Simulation summary

crystal & symmetry & system & method & remark & result & lab value \\
\hline
AgCuIn2 & P3m1 & - & DFT-PBEsol & - & volume per atom 19.2 Å3/atom & - \\
HfWRuC & P$\bar{6}$m2 & - & DFT-PBEsol & - & elastic constant C$_{33}$ 513.3 GPa; elastic constant C$_{44}$ 95.46 GPa; ν$_{VRH}$ 0.303; polycrystalline longitudinal sound velocity 5.411 km/s; shear sound speed (polycrystalline) 2.878 km/s; elastic Debye temperature θ$_{D}$ 401.5 K & - \\
ordered Sn$_{0.5}$Ge$_{0.5}$ & F$\bar{4}$3m & - & SCAN & - & electronic DOS in a window of about ±0.2 eV centered on the Fermi energy 0.034 states/eV per atom & - \\
L12 Pt$_{3}$Zn & Pm$\bar{3}$m & - & DFT-PBE & - & volume per atom 15.2 Å3/atom & volume 14.75 Å³/atom (diffraction) \\
CuAu-ordered GaP$_{0.5}$As$_{0.5}$ & - & (001) in-plane biaxial strain of -1% & DFT-r2SCAN & - & strain energy 1.893 meV/atom; mean in-plane stress σ$_{∥}$ (positive = tensile) -1.416 GPa & - \\
Al3P2Sb & I-4m2 & - & HSE06@PBE & - & computed lowest direct band-gap energy E$_{dir}$ 1.862 eV & - \\
half-Heusler niobium iron antimonide & - & at a pressure of 3 GPa & DFT-PBEsol & without LO-TO splitting & highest Γ-point phonon frequency 279 1/cm & - \\
Na3OI & Pm-3m & - & DFT-PBEsol & - & ν$_{VRH}$ 0.219; polycrystalline longitudinal sound velocity 4.226 km/s; shear sound speed (polycrystalline) 2.536 km/s; elastic Debye temperature θ$_{D}$ 305.7 K & - \\